{"compound": "B1 hafnium(III) nitride", "system": "at 3 GPa", "method": "DFT-r2SCAN", "electronic DOS in a window of about ±0.2 eV centered on the Fermi energy [states/eV per atom]": 0.291, "mean magnitude of the group velocity on the Fermi surface [10⁵ m/s]": 11.38}
{"compound": "WMoIrAg intermetallic", "space_group": "Pmm2", "method": "rVV10", "electronic DOS in a window of about ±0.2 eV centered on the Fermi energy [states/eV per atom]": 0.733, "mean magnitude of the group velocity on the Fermi surface [10⁵ m/s]": 3.742}
{"compound": "hcp scandium", "method": "DFT-r2SCAN", "electronic DOS in a window of about ±0.2 eV centered on the Fermi energy [states/eV per atom]": 1.808, "mean magnitude of the group velocity on the Fermi surface [10⁵ m/s]": 2.539}
{"compound": "copper (Cu)", "space_group": "Fm3̄m", "system": "-0.8% biaxial strain in the (001) plane", "measured": "unstrained Cu (Fm-3m): plasma energy = 9.3 eV (bulk), plasma energy = 9.04 eV (unscreened Drude value), plasma energy = 9 eV (approximate, Drude plasma energy)", "method": "RPBE", "electronic DOS in a window of about ±0.2 eV centered on the Fermi energy [states/eV per atom]": 0.299, "mean magnitude of the group velocity on the Fermi surface [10⁵ m/s]": 11.19, "Drude ħω_p (rms average over x, y and z) [eV]": 8.947, "intraband plasma frequency ωp (E ∥ ab) [eV]": 8.935, "bare c-axis plasma frequency ωp,c [eV]": 8.973, "directionally averaged resistivity–mean free path product [10⁻¹⁶ Ω m²]": 6.911}
{"compound": "elemental bismuth-I", "system": "at 4 GPa", "method": "DFT-PBEsol", "remark": "doubtful", "electronic DOS in a window of about ±0.2 eV centered on the Fermi energy [states/eV per atom]": 0.072}
{"compound": "vanadium tungsten carbide (VWC)", "space_group": "Pmn2₁", "method": "PW91", "electronic DOS in a window of about ±0.2 eV centered on the Fermi energy [states/eV per atom]": 0.517}
{"compound": "In", "space_group": "I4/mmm", "system": "at 2 GPa", "measured": "In (I4/mmm) at ambient pressure: shear modulus = 3.6 GPa, Young's modulus = 10.5 GPa (298 K); In (tetragonal, I4/mmm) at ambient pressure: C11 = 45.35 GPa (single crystal, 300 K, adiabatic), C12 = 40.06 GPa (single crystal, 300 K, adiabatic)", "method": "DFT-PBEsol", "electronic DOS in a window of about ±0.2 eV centered on the Fermi energy [states/eV per atom]": 0.389, "mean magnitude of the group velocity on the Fermi surface [10⁵ m/s]": 16.43, "isotropic shear modulus μ (Hill approximation) [GPa]": 8.31, "polycrystalline Young's modulus (Hill) [GPa]": 23.74, "elastic modulus C11 [GPa]": 78.01, "elastic modulus C12 [GPa]": 34.83}
{"compound": "aluminium (Al)", "space_group": "Fm3̄m", "system": "-1% biaxial strain in the (110) plane", "measured": "unstrained Al (Fm-3m): plasma energy = 15.1 eV (Drude plasma energy), product of resistivity and mean free path = 7.6 10⁻¹⁶ Ω m² (single crystal, by Fuchs' model, residual resistivity against thickness)", "method": "DFT-PBEsol", "electronic DOS in a window of about ±0.2 eV centered on the Fermi energy [states/eV per atom]": 0.402, "mean magnitude of the group velocity on the Fermi surface [10⁵ m/s]": 14.34, "Drude ħω_p (rms average over x, y and z) [eV]": 12.44, "directionally averaged resistivity–mean free path product [10⁻¹⁶ Ω m²]": 5.016}
{"compound": "sodium aluminum germanide (NaAlGe)", "space_group": "P4/nmm", "method": "DFT-PBEsol", "electronic DOS in a window of about ±0.2 eV centered on the Fermi energy [states/eV per atom]": 0.149, "Drude ħω_p (rms average over x, y and z) [eV]": 1.895, "intraband plasma frequency ωp (E ∥ ab) [eV]": 2.301, "bare c-axis plasma frequency ωp,c [eV]": 0.431, "directionally averaged resistivity–mean free path product [10⁻¹⁶ Ω m²]": 66.23, "ρ0λ within the basal plane [10⁻¹⁶ Ω m²]": 46.31}
{"compound": "HfZrCN", "space_group": "P3m1", "method": "DFT-r2SCAN", "electronic DOS in a window of about ±0.2 eV centered on the Fermi energy [states/eV per atom]": 0.287, "mean magnitude of the group velocity on the Fermi surface [10⁵ m/s]": 5.530}
{"compound": "elemental potassium (K)", "space_group": "Fm3̄m", "measured": "K (Im-3m): plasma energy = 3.9 eV", "method": "DFT-PBEsol", "electronic DOS in a window of about ±0.2 eV centered on the Fermi energy [states/eV per atom]": 0.756, "mean magnitude of the group velocity on the Fermi surface [10⁵ m/s]": 8.096, "Drude ħω_p (rms average over x, y and z) [eV]": 4.220, "directionally averaged resistivity–mean free path product [10⁻¹⁶ Ω m²]": 21.87}
{"compound": "fcc iridium", "measured": "Ir (Fm-3m): product of resistivity and mean free path = 3.8 10⁻¹⁶ Ω m² (film, 295 K, by Fuchs' model, Fuchs-Sondheimer fit of resistivity against thickness)", "method": "DFT-PBE", "electronic DOS in a window of about ±0.2 eV centered on the Fermi energy [states/eV per atom]": 0.960, "mean magnitude of the group velocity on the Fermi surface [10⁵ m/s]": 7.581, "Drude ħω_p (rms average over x, y and z) [eV]": 10.39, "directionally averaged resistivity–mean free path product [10⁻¹⁶ Ω m²]": 3.737}
{"compound": "Mo₃Ni intermetallic", "space_group": "Pm3̄m", "method": "DFT-r2SCAN", "electronic DOS in a window of about ±0.2 eV centered on the Fermi energy [states/eV per atom]": 0.786, "mean magnitude of the group velocity on the Fermi surface [10⁵ m/s]": 5.460, "isotropic shear modulus μ (Hill approximation) [GPa]": 77.57, "polycrystalline Young's modulus (Hill) [GPa]": 211.3, "elastic modulus C11 [GPa]": 297.2, "elastic modulus C12 [GPa]": 233.9}
{"compound": "Nb₃Ag intermetallic", "space_group": "Cmmm", "system": "on the lattice of Mo3Ag", "method": "DFT-r2SCAN", "electronic DOS in a window of about ±0.2 eV centered on the Fermi energy [states/eV per atom]": 0.656, "mean magnitude of the group velocity on the Fermi surface [10⁵ m/s]": 4.978, "Drude ħω_p (rms average over x, y and z) [eV]": 6.282, "directionally averaged resistivity–mean free path product [10⁻¹⁶ Ω m²]": 8.468}
{"compound": "C54 titanium disilicide", "system": "at 4 GPa", "method": "DFT (LDA)", "electronic DOS in a window of about ±0.2 eV centered on the Fermi energy [states/eV per atom]": 0.355}
{"compound": "ditantalum boride (Ta₂B)", "space_group": "P3̄m1", "system": "on the lattice of Ta2C", "method": "DFT-PBEsol", "electronic DOS in a window of about ±0.2 eV centered on the Fermi energy [states/eV per atom]": 0.622, "mean magnitude of the group velocity on the Fermi surface [10⁵ m/s]": 4.353, "Drude ħω_p (rms average over x, y and z) [eV]": 5.163, "intraband plasma frequency ωp (E ∥ ab) [eV]": 5.584, "bare c-axis plasma frequency ωp,c [eV]": 4.198, "directionally averaged resistivity–mean free path product [10⁻¹⁶ Ω m²]": 8.866}